DFT results

Crystal; Space group; System; Functional; Result; measured
monoclinic As₂Te₃ (100); -; 13.9 Å film; PBEsol; calculated electronic band gap 0.49 eV; bulk As2Te3 (alpha, monoclinic, C2/m): band gap = 0.46 eV
chalcopyrite CuInS2; I-42d; (110) surface, 3.9 Å film; PET-OMat-S+D3(BJ) (machine-learned potential); surface formation energy 0.59 J/m^2; -